Cd5(BO3)3Cl (Cm): calculated and measured properties

Volume
- calculated, r2SCAN: 12.61 Å³/atom
- expt.: 12.50 Å³/atom (296 K, diffraction)